Q: What does EAM (force field) give for monoclinic WMoTa10 (space group C2/m, no. 12) ((001)-plane biaxial strain: -0.75%)?
A: The V/N is 17.4 A^3/atom.

Task: estimate the PBEsol result for Mg3Pd2Cu (space group P4/mmm).
Answer: V/N 15.4 A^3/atom

Q: What does MS0 give for orthorhombic Zn4SSe2Te (space group Pmm2, no. 25)?
A: The V/N is 23.4 A^3/atom.

Task: estimate the r2SCAN result for tetragonal NbMo2Sb (space group P42/mmc, no. 131).
Answer: V/N 17.0 A^3/atom

Q: What does PET-OMat-S (machine-learned potential) give for orthorhombic Zn5Zr (space group Cmmm, no. 65)?
A: The V/N is 16.2 A^3/atom.

Task: estimate the r2SCAN+D3(BJ) result for TaPO5 (space group P4/nmm).
Answer: V/N 11.8 A^3/atom
Experimentally, TaPO5 (P21/c) has a volume of 14.08 Å³/atom (diffraction).

Task: estimate the mBEEF result for tetragonal Sc2LiNaTe4 (space group I-4, no. 82).
Answer: V/N 36.6 A^3/atom

Q: What does PBEsol give for monoclinic ZnCd3S3Te (space group Pm, no. 6) ((010)-plane biaxial strain: +1%)?
A: The V/N is 25.6 A^3/atom.

Task: estimate the HSE06 result for WP2 (space group Cmc21) (+1% biaxial strain in the (100) plane).
Answer: V/N 14.7 A^3/atom
In the lab, unstrained WP2 (Cmc21) shows a volume of 14.64 Å³/atom (diffraction).

Q: What does PBEsol give for Ta10NiPt (space group C2/m)?
A: The V/N is 16.8 A^3/atom.

Q: What does r2SCAN give for orthorhombic Co2LaSi2 (space group Fmmm, no. 69)?
A: The V/N is 16.0 A^3/atom.
When Co2LaSi2 (I4/mmm) is measured, the volume is 16.27 Å³/atom (diffraction).

Task: estimate the r2SCANh result for cubic BiAuCa2 (space group Fm-3m, no. 225).
Answer: V/N 27.2 A^3/atom

Task: estimate the PBEsol result for tetragonal Au2Ni4MnMgN2 (space group I4/mmm, no. 139) (remark: not the ground state).
Answer: V/N 11.5 A^3/atom

Q: What does HSE06 give for tetragonal BiAuOTe (space group P4/nmm, no. 129)?
A: The V/N is 20.9 A^3/atom.

Task: estimate the rSCAN result for cubic SnRu (space group Pm-3m, no. 221).
Answer: V/N 16.5 A^3/atom

Task: estimate the SevenNet-l3i5 (machine-learned potential) result for Rh2AgZn3 (space group P4/mmm).
Answer: V/N 14.8 A^3/atom

Task: estimate the PBEsol result for tetragonal NiFe2Hf3 (space group P4/mmm, no. 123).
Answer: V/N 15.1 A^3/atom

Task: estimate the r2SCAN result for tetragonal InSr2O3F (space group P4/nmm, no. 129).
Answer: V/N 15.7 A^3/atom

Q: What does r2SCAN+D4 give for orthorhombic AlGa3InN5 (space group Imm2, no. 44)?
A: The V/N is 11.8 A^3/atom.

Q: What does MACE-MPA-0 (machine-learned potential) give for trigonal Cu2Au2Ba3As4 (space group P-3m1, no. 164)?
A: The V/N is 26.1 A^3/atom.

Task: estimate the HSE12 result for Ta3Mo2Co (space group P4/mmm).
Answer: V/N 15.8 A^3/atom

Task: estimate the SG4 result for orthorhombic AgScBaSe3 (space group Cmcm, no. 63).
Answer: V/N 24.3 A^3/atom

Task: estimate the BLYP result for trigonal K3BrI2 (space group P-3m1, no. 164).
Answer: V/N 45.6 A^3/atom

Task: estimate the PET-OMAD-S (machine-learned potential) result for orthorhombic GaInAlAsP2 (space group C2221, no. 20).
Answer: V/N 22.7 A^3/atom